Simulation summary

Task: estimate the GGA-PBE result for NaMoF4 (P2/c, no. 13).
Answer: mean atomic volume 13.4 Å³ per atom

Q: What does r2SCAN meta-GGA give for Y3CI3 (C2/m, no. 12)?
A: The mean atomic volume is 31.1 Å³ per atom.

Task: estimate the r2SCAN meta-GGA result for VRuP2 (P-3m1).
Answer: mean atomic volume 13.9 Å³ per atom

Q: What does GGA-PBE give for Yb2PdPb (Fm-3m, no. 225)?
A: The mean atomic volume is 25.3 Å³ per atom.

Q: What does r2SCAN meta-GGA give for inverse Heusler Fe2CoSi?
A: The mean atomic volume is 10.8 Å³ per atom.

Task: estimate the r2SCAN+rVV10 result for Cs2LuIO6 (Fm-3m, no. 225).
Answer: mean atomic volume 14.8 Å³ per atom

Q: What does r2SCAN+D4 give for Bi2GeTe4 (R-3m)?
A: The mean atomic volume is 32.8 Å³ per atom.
When Bi2GeTe4 (R-3m) is measured, the volume is 29.61 Å³/atom (diffraction).

Task: estimate the HSE06 hybrid DFT result for La2ThO5 (R-3m, no. 166).
Answer: mean atomic volume 15.6 Å³ per atom

Q: What does HSEsol give for Na2LiScP2 (Ibam)?
A: The mean atomic volume is 21.2 Å³ per atom.

Task: estimate the GGA-PBE result for TaMnGe (P-62m, no. 189).
Answer: mean atomic volume 14.7 Å³ per atom

Task: estimate the r2SCAN+rVV10 result for K2NaScCl6 (Fm-3m, no. 225).
Answer: mean atomic volume 26.6 Å³ per atom

Task: estimate the r2SCAN+rVV10 result for Eu(PF6)F (Cm).
Answer: mean atomic volume 13.0 Å³ per atom

Q: What does r2SCAN meta-GGA give for BaAg2TiSe4 (P2/c, no. 13)?
A: The mean atomic volume is 29.9 Å³ per atom.

Q: What does r2SCAN+rVV10 give for RbVF3 (R-3m)?
A: The mean atomic volume is 15.1 Å³ per atom.
Experimentally, RbVF3 (Pm-3m) has a volume of 14.63 Å³/atom (diffraction).

Q: What does r2SCAN+U+rVV10 give for Mn4NCl5 (R3, no. 146)?
A: The mean atomic volume is 20.4 Å³ per atom.

Q: What does r2SCAN+D4 give for LuAgSe2 (P2_12_12_1, no. 19)?
A: The mean atomic volume is 23.6 Å³ per atom.

Q: What does r2SCAN+U give for Cs4Mn2PdF12 (I4_1/amd, no. 141)?
A: The mean atomic volume is 18.5 Å³ per atom.
In experiments on it, the volume is 18.65 Å³/atom (diffraction).

Task: estimate the r2SCAN meta-GGA result for Ti3N2 (R-3c, no. 167).
Answer: mean atomic volume 11.1 Å³ per atom

Task: estimate the r2SCAN+rVV10 result for W3AsTe5 (C2/m, no. 12).
Answer: mean atomic volume 25.1 Å³ per atom

Task: estimate the HSEsol result for RbPbSb (P63mc).
Answer: mean atomic volume 39.2 Å³ per atom

Task: estimate the r2SCAN meta-GGA result for Nb2C3 (I-43d).
Answer: mean atomic volume 10.3 Å³ per atom

Q: What does r2SCANh give for zinc phosphorus trisulfide (C2/m, no. 12)?
A: The mean atomic volume is 20.8 Å³ per atom.

Q: What does r2SCAN meta-GGA give for shandite-type Pd3Pb2Se2?
A: The mean atomic volume is 21.7 Å³ per atom.

Q: What does r2SCAN+rVV10 give for Hg6B8O15 (C2/c)?
A: The mean atomic volume is 13.5 Å³ per atom.